First-principles data

monoclinic Al$_5$As$_3$InP$_3$ in Pm by PET-OMAD-S (machine-learned potential) → average volume per atom 22.4 A^3/atom
CdInAlS4 in R3m by PBE+D3(BJ) → average volume per atom 22.7 A^3/atom
rhombohedral ordered AlP$_{0.75}$As$_{0.25}$ in R3m by GGA-PBE → average volume per atom 21.5 A^3/atom
monoclinic Cu$_2$O$_5$Se in C2/m by GGA-PBE → average volume per atom 13.4 A^3/atom
CdZnSe2 in R3m by LDA → average volume per atom 24.3 A^3/atom
trigonal GeSi$_8$Sn$_3$ in P31m by GGA-PBEsol → average volume per atom 23.5 A^3/atom
Se in C2 by LDA → average volume per atom 22.8 A^3/atom; vs expt.: Se (P21/c): volume 30.28 Å³/atom (diffraction)
zinc-blende GaP by r²SCAN → average volume per atom 20.6 A^3/atom; vs expt.: volume 20.24 Å³/atom (diffraction)
tetragonal BaTiO3 in P4mm by rigid-ion Morse (force field) (remark: doubtful) → average volume per atom 12.8 A^3/atom; vs expt.: volume 12.85 Å³/atom (diffraction)
InGaAl2N4 in P3m1 by MACE-MPA-0 (machine-learned potential) → average volume per atom 12.1 A^3/atom
hexagonal diamond Sn in P6$_3$/mmc by vdW-DF-C09 → average volume per atom 35.6 A^3/atom; vs expt.: Sn (I41/amd): volume 27.05 Å³/atom (diffraction)
monoclinic MoS$_3$Se$_3$W$_2$ in Cm by r2SCAN+D3(BJ) → average volume per atom 19.3 A^3/atom
rhombohedral Bi$_2$MnTe$_4$ in R-3m by PET-OMat-S+D3(BJ) (machine-learned potential) (remark: not the ground state) → average volume per atom 30.6 A^3/atom; vs expt.: volume 31.69 Å³/atom (diffraction)
tetragonal AgInSe$_2$ by SevenNet-0 (machine-learned potential) → average volume per atom 29.1 A^3/atom; vs expt.: volume 27.00 Å³/atom (diffraction)
MoAsI in R3m by PBE+D3(BJ) → average volume per atom 21.2 A^3/atom
o-HfO$_2$ in Pca2$_1$ by MACE-MPA-0 (machine-learned potential) → average volume per atom 11.2 A^3/atom; vs expt.: HfO2 (P21/c): volume 11.53 Å³/atom (diffraction)